{"formula": "InBF4", "sg": "Pnma", "xc": "r2SCAN", "density ρ [g/cc]": 3.62, "formation energy with respect to competing phases [meV atom⁻¹]": -97, "cohesive energy E_c [eV atom⁻¹]": 4.71}
{"formula": "ZnAlSbSe", "sg": "R3m", "case": "(11-20) surface, slab: large", "xc": "the study of adsorption in HSE06 (starting from r²SCAN's structures)", "CO adsorption energy (HSE06) [eV]": -0.46}
{"formula": "hafnium nitride Hf₃N₄", "sg": "I4/mmm", "xc": "r2SCAN", "formation enthalpy [eV atom⁻¹]": -1.66}
{"formula": "Sc4RuCl6", "sg": "Pbam", "case": "(110) surface", "xc": "r²SCAN+rVV10", "E_surf [J/m2]": 0.21}
{"formula": "Zr₃O₃N₂", "sg": "Cmcm", "case": "neutral vacant oxygen site (Va_O)", "xc": "r2SCAN", "change in total supercell magnetisation on introducing a vacancy [μ_B]": 0.00}
{"formula": "Zr-Au-Sn compound Zr₃Au₄Sn₄", "sg": "I4̄2m", "xc": "r2SCAN", "volume per atom [Å³/atom]": 24.3}
{"formula": "La-Th compound LaTh", "sg": "P4/mmm", "xc": "r2SCAN", "B_0 [GPa]": 36}
{"formula": "thorium hafnium oxide ThHf₂O₆", "sg": "C2/m", "case": "(101̄) surface, against: GaN", "xc": "HSE06, as a correction to r²SCAN", "ionisation energy calculated with HSE06 [eV]": 7.68, "HSE06 electron affinity [eV]": 1.01}
{"formula": "CdIn30TcSe40S8", "sg": "P1", "xc": "r²SCAN+rVV10", "volume per atom [Å³/atom]": 25.0}
{"formula": "Ga₂Cu₂SF₆", "sg": "Fd3̄m", "xc": "r2SCAN", "calculated minimum direct band gap [eV]": 0.11}
{"formula": "In₂Ge₂O₇", "sg": "Fd3̄m", "xc": "DD-r²SCANH with spin-orbit coupling", "calculated band-gap energy [eV]": 4.08, "expt.": "In2Ge2O7 (C2/m): band gap = 4.43 eV"}
{"formula": "tantalum nickel bismuth selenide Ta₂Ni₁₀BiSe₃", "sg": "Amm2", "case": "(001) surface, NM calculation", "xc": "r²SCAN+rVV10", "E_surf [J/m2]": 0.33}
{"formula": "(0001) MgSi₄C₄O surface", "sg": "P3m1", "xc": "PBEsol", "E_surf [J/m2]": 2.35}
{"formula": "Ac-Ni-Ru compound AcNiRu", "sg": "Imma", "xc": "r2SCAN", "G-modulus [GPa]": 29, "modulus of elasticity [GPa]": 81}
{"formula": "Ba6Sr4V6O25", "sg": "P3", "xc": "r2SCAN", "formation enthalpy [eV atom⁻¹]": -3.10}
{"formula": "Cs3TeSe", "sg": "P-6", "xc": "r²SCAN+rVV10", "B_0 [GPa]": 14}
{"formula": "copper chromium oxide CuCrO₄", "sg": "P1̄", "case": "(001) surface", "xc": "r²SCAN+U+rVV10", "ionisation energy [eV]": 7.62}
{"formula": "(001) K₇AsS₂ surface", "sg": "Pnma", "xc": "HSE06, as a correction to r²SCAN+rVV10", "remark": "from the mean of two faces 0.4 eV apart; about 0.5 eV less on a face of like energy", "ionisation energy calculated with HSE06 [eV]": 2.60, "EA (HSE06, most stable surface) [eV]": 1.09}
{"formula": "Fe-Al compound FeAl₆", "sg": "Cmcm", "xc": "r2SCAN", "net spin moment [μB per atom]": 0.00}
{"formula": "V3O", "sg": "P42/mnm", "xc": "r2SCAN", "volume per atom [Å³/atom]": 11.6}
{"formula": "Al₂Si₃₄C₃₅O", "sg": "Pm", "xc": "r2SCAN", "volume per atom [Å³/atom]": 10.4}
{"formula": "Gd3Ga5O12", "sg": "Ia-3d", "xc": "HSE06", "calculated minimum direct band gap [eV]": 5.17, "expt.": "band gap = 5.66 eV (single crystal, spectroscopic ellipsometry and transmittance)"}
{"formula": "KZnN₂H₄F", "sg": "Cmcm", "xc": "HSE06", "net spin moment [μB per atom]": 0.00}
{"formula": "iridium niobium nitride Ir₂Nb₉N₈", "sg": "R3m", "xc": "r2SCAN", "volume per atom [Å³/atom]": 11.6}